Computed values

Crystal, Space group, System, Theory, Remark, Result, observed
AlYO3, "R3, no. 146", -, GGA-PBE, doubtful, mh* (harmonic average over directions) 1.226 m0, -
Ta2S5, "Pbam, no. 55", -, GGA-PBEsol, -, volume per atom 26 Å³ per atom, -
Al3Ga5N8, "P3m1, no. 156", uniaxial [1-100] strain of -1%, GGA-PBEsol, -, volume per atom 11 Å³ per atom, -
AlGaIn4P6, "Pm, no. 6", uniaxial [100] strain of -3%, HSE06@PBE, -, calculated Eg^dir 1.499 eV, -
Si3C2Ge, P3m1, -, PET-OMat-S (machine-learned potential), without LO-TO splitting, maximum zone-center phonon frequency (no LO-TO splitting) 801 cm-1, -
Zn2Mg2S3Se, "Pm, no. 6", -, PET-OMAD-S+D3(BJ) (machine-learned potential), -, volume per atom 21 Å³ per atom, -
ZnCoS2, "Cm, no. 8", -, LDA, -, average DOS within approximately ±0.4 eV of the Fermi level 0.731 states/eV per atom; maximum local spin moment 1.438 μ_B, -
MnTe, "Cmcm, no. 63", -, GGA-PBE, -, average DOS within approximately ±0.4 eV of the Fermi level 0.657 states/eV per atom; maximum local spin moment 3.550 μ_B, "MnTe (NiAs type, P63/mmc): ordered moment 5 μB (for Mn)"
TaKO2S, "P4mm, no. 99", -, GGA-PBE, -, volume per atom 19 Å³ per atom, -
NaZnP, P4/nmm, +1.5% uniaxial strain along [001], PET-OMAD-S (machine-learned potential), -, "elastic strain energy 0.814 meV per atom; uniaxial stress (+ tensile, − compressive) 0.900 GPa", -
GaTiP, "P-62m, no. 189", -, MACE-MPA-0 (machine-learned potential), -, elastic modulus C11 116.1 GPa; elastic modulus C12 136.0 GPa; elastic modulus C13 90.45 GPa; elastic modulus C33 199.0 GPa; elastic modulus C44 24.15 GPa, -
BaSrTi2O6, Fm-3m, -, LDA, -, volume per atom 12 Å³ per atom, -
rhombohedral Bi, R-3m, -, rSCAN, -, volume per atom 37 Å³ per atom, "volume 35.07 Å³/atom (78 K, diffraction)"
NbTaCrC3, "P3m1, no. 156", -, MACE-MPA-0 (machine-learned potential), -, volume per atom 10 Å³ per atom, -
AgBr, "F-43m, no. 216", -, LDA, -, volume per atom 28 Å³ per atom, AgBr (Fm-3m): volume 24.07 Å³/atom (diffraction)
P2TeSe, "R-3m, no. 166", -, SevenNet-0 (machine-learned potential), -, lowest ω_opt(Γ) (< 0 if imaginary) -194.8 cm-1, -